Computed values

Calculations on cubic NbRu2Ti (Fm-3m) with DFT-LDA yield a volume of 15 Å³ per atom.
Calculations on rhombohedral CNZr3 (R-3) (uniaxial strain ε = -0.8% along [0001]) with DFT (PBE) yield a density of states within about 0.2 eV of the Fermi level of 0.733 states/eV per atom.
With DFT (PBE), we obtain for hexagonal AgAl (P-6m2) (uniaxial ε_[0001] = +2.4%, ε⊥ = 0) a mean distance to the nearest neighbour of 2.837 Å, a shortest distance from Ag to its first shell of neighbours of 2.837 Å and a longest distance from Ag to its first shell of neighbours of 2.978 Å.
Calculations on B2 BrTl (in the TlCl lattice) with r2SCAN meta-GGA yield a calculated smallest direct gap of 1.916 eV. Measurements on unstrained BrTl (Pm-3m) find a smallest direct gap of 3.05 eV (optical).
With DFT (PBE), we obtain for orthorhombic FeLiMnNi (Pmmm) an energy of formation of 0.2 eV per atom.
With DFT (PBEsol), we obtain for Hf3N2 (R3m) a density of states within about 0.2 eV of the Fermi level of 0.589 states/eV per atom.
With PET-OMAD-S (machine-learned potential), we obtain for monoclinic ordered Sn0.5Si0.5O2 (P21/c) (-1.2% biaxial strain parallel to (001)) a volume of 10 Å³ per atom.
With DFT (PBEsol), we obtain for NTi (uniaxial strain ε = +0.8% along [001]) a density of states within about 0.2 eV of the Fermi level of 0.407 states/eV per atom, a mean Fermi velocity of 7.262 10⁵ m/s, an energy relative to the unstrained cell of 1.097 meV/atom and a uniaxial stress, positive in tension of 4.804 GPa.
With DFT (PBE), we obtain for a sheet of WPtS2Se2 a work function of 5.0 eV.
Calculations on trigonal GeO8Ti3 (P312) with r2SCAN meta-GGA (remark: doubtful) yield a mean electron mass of 1.58 electron masses.
With DFT (PBEsol), we obtain for tetragonal Ga8GdRu4 (I4/mmm) (+3% biaxial strain parallel to (001)) a volume of 16 Å³ per atom.
With HSE06@PBE, we obtain for tetragonal CO4Si (I41md) (uniaxial strain ε = -1.2% along [110]) a calculated band gap of 7.1 eV.
Calculations on SiC7 (P-43m) (+0.8% biaxial strain in the (001) plane) with MEAM (force field) yield an energy relative to the unstrained cell of 1.134 meV/atom and a mean in-plane stress, positive in tension of 3.768 GPa.
With AM05, we obtain for tetragonal O4SiTi (I41md) a calculated smallest direct gap of 1.525 eV.
With DFT (PBE), we obtain for trigonal ordered CdS0.5Se0.5 (P3m1) a volume of 28 Å³ per atom.
With RPBE+D3, we obtain for a nanosheet of Bi2Se2Te (both in-plane lattice constants changed by +1.6%) an electron affinity of 4.9 eV.
With DFT (PBEsol), we obtain for rutile O2V a net moment of 0.3 μB per atom.
Calculations on W4Se7Te (Cm) (+2.4% biaxial strain in the (100) plane) with PBE+D3(BJ) yield a longest distance from Te to its first shell of neighbours of 2.722 Å and a strain normal to the (100) plane of -0.945 %.
With DFT (PBEsol), we obtain for rhombohedral AlBiFe2O6 (R3) (uniaxial strain ε = +0.75% along [0001]) a mean transverse strain of -0.198 %.
Calculations on tetragonal O3W (P-421m) with PET-OMAD-S (machine-learned potential) yield a volume of 14 Å³ per atom. In the lab, O3W (P21/c) shows a volume of 13.22 Å³/atom (diffraction).
With DFT (PBE), we obtain for hexagonal O2Sn (P6222) a calculated band gap of 1.8 eV. In experiments on O2Sn (rutile, P42/mnm), the band gap is 3.5 eV.
Calculations on orthorhombic CSi (Pmma) with GFN1-xTB (tight binding) (remark: doubtful: it relaxed to a cell whose proportions differ from the given one's by over 8%) yield a volume of 12 Å³ per atom. In the lab, CSi (R3m) shows a volume of 10.33 Å³/atom (diffraction).
With DFT (PBE), we obtain for hexagonal C2N3Nb2W3 (P-6m2) a volume of 11 Å³ per atom.
With DFT (PBE), we obtain for monoclinic Al2As6Ga3In (C2) (strained +1.8% in shear between [001] and [010]) a calculated band gap of 0.5 eV.
With PBE+D3(BJ), we obtain for trigonal CGePbS (P3m1) (-0.5% biaxial strain parallel to (0001)) a strain normal to the (0001) plane of 0.233 %.
Calculations on monoclinic AlIn5P6 (Pm) (+0.5% biaxial strain parallel to (001)) with DFT (PBE) yield a longest distance from In to its first shell of neighbours of 2.628 Å and a strain normal to the (001) plane of -0.272 %.
Calculations on hexagonal AlN (P-6m2) with GW (G₀W₀@PBE) yield a calculated smallest direct gap of 2.593 eV. Experimentally, AlN (F-43m) has a smallest direct gap of 5.93 eV (film, spectroscopic ellipsometry).
Calculations on monoclinic NiPd2PtSi4 (Pm) with revPBE yield a density of states within about 0.2 eV of the Fermi level of 0.278 states/eV per atom.
Calculations on half-Heusler ErNiSb (F-43m) (ε_biax = -2.25% in the (001) plane, all other strains zero) with MACE-MPA-0 (machine-learned potential) yield an energy relative to the unstrained cell of 17.10 meV/atom and a mean in-plane stress, positive in tension of -6.107 GPa.
Calculations on orthorhombic As3Mn4Na4P (Pmm2) (ferromagnetic (100) planes stacked antiferromagnetically) with optB88-vdW yield a net moment of 0.0 μB per atom.
Calculations on rhombohedral ordered CdSe0.5Te0.5 (R3m) (-1% biaxial strain parallel to (0001)) with DFT (PBE) yield a lowest optical phonon at the zone centre (negative if imaginary) of 31.02 cm⁻¹.
Calculations on orthorhombic CoThZn4 (Cmcm) with DFT (PBEsol) yield a density of states within about 0.4 eV of the Fermi level of 0.669 states/eV per atom.